DFT results

DFT-r2SCAN gives trigonal Sn2Na2Ge2O7 (P321, trigonal) a calculated band gap of 2.26 eV. DFT-r2SCAN predicts that cubic PdFe2Mn (Fm-3m, cubic) has a formation energy of 0.11 eV/atom. GW (G0W0 from r2SCAN) gives 3R-Lu2CCl2 a calculated band gap of 1.95 eV. r2SCAN+rVV10 gives monoclinic Ag2IF·H2O (P2_1, monoclinic) a volume of 15.7 Å³/atom. anisotropic Eliashberg theory in PBEsol predicts that tetragonal HgCuSe2 (P-4m2, tetragonal) has a superconducting temperature by anisotropic Eliashberg theory of 0.9 K. r2SCAN+rVV10 gives hexagonal BiCl3 (bismuth chloride) (P6_3/m, hexagonal) a volume of 25.1 Å³/atom. Experimentally, BiCl3 (Pna21) has a volume of 27.58 Å³/atom (diffraction). time-dependent LDA predicts that monoclinic BeCrP4 (P2/m, monoclinic) has a main peak of electron energy loss by TDDFT of 20.9 eV. DFT-r2SCAN predicts that RbCu2TaS4 (Pbcm) has a volume of 24.5 Å³/atom. r2SCAN, averaged at 300 K gives brizziite (sodium antimonate) a mean hole mass of 9.88 mₑ. r2SCAN+rVV10 gives Na2SbBr4 (I4/mmm) a width of the clear window above the lowest plasmon of 0.52 eV, a width of the hyperbolic range of photon energy of 2.17 eV, a chroma C* of 72, a lightness L* of 80, a redness a* of -10 and a yellowness b* of 72. DFT-r2SCAN predicts that monoclinic TaIrSr2O6 (P2_1/c, monoclinic) has a volume of 12.6 Å³/atom. DFT-r2SCAN gives hexagonal Mo4K2O13 (P6, hexagonal) a volume of 14.7 Å³/atom. Experimentally, Mo4K2O13 (P-1) has a volume of 14.75 Å³/atom (diffraction). DFT-r2SCAN predicts that trigonal AlBe3AgS5 (P3m1, trigonal) has a net magnetic moment of 0.00 μB/atom. DFT-PBEsol gives CaHgTl (P-6m2) a density of 9.55 g/cm³ and a states at Fermi level of 0.40 per eV per atom. DFT-r2SCAN gives hexagonal Rh3TmB2 (P6/mmm, hexagonal) a formation energy of -0.79 eV/atom. DFT (LDA) predicts that SrPb (Pm-3m) has a formation energy of -0.59 eV/atom. DFT-r2SCAN gives Lu4YNiCu2 (P4/mmm) a formation energy of -0.21 eV/atom. DFT-r2SCAN predicts that monoclinic Nb5SnSe8 (C2/m, monoclinic) has a density of 6.86 g/cm³, an energy above competing phases of 115 meV/atom, a cohesive energy of 4.83 eV/atom and a states at Fermi level of 0.37 per eV per atom. DFT-r2SCAN gives rhombohedral Zn3TeO6 (zinc orthotellurate) (R3, rhombohedral) an electronic permittivity by r2SCAN of 4.18. an independent-particle absorption spectrum (r2SCAN+rVV10, shifted to HSE06's gap) predicts that LiInSi2As4 (I-4) (gap: HSE06, wavelength: 589, thickness: 500) has a calculated height of the onset of absorption above the band gap of 0.07 eV, a refractive index at 589 nm of 3.75 and a birefringence at 589 nm of 0.079. r2SCAN+rVV10 predicts that hexagonal TiPr3Sb5 (P6_3/mcm, hexagonal) has a formation energy of -1.09 eV/atom. DFT-PBEsol predicts that Li2Pt2B (P4/mbm) has a formation energy of -0.56 eV/atom. DFT-r2SCAN predicts that Sr2Zn2As3 (C2/m) has a net magnetic moment of 0.00 μB/atom. phonons alone in r2SCAN, at 300 K gives NaCa2Cu6Ge6 (I4/mmm) a mean free path of electrons at 300 K in r2SCAN of 9.4 nm.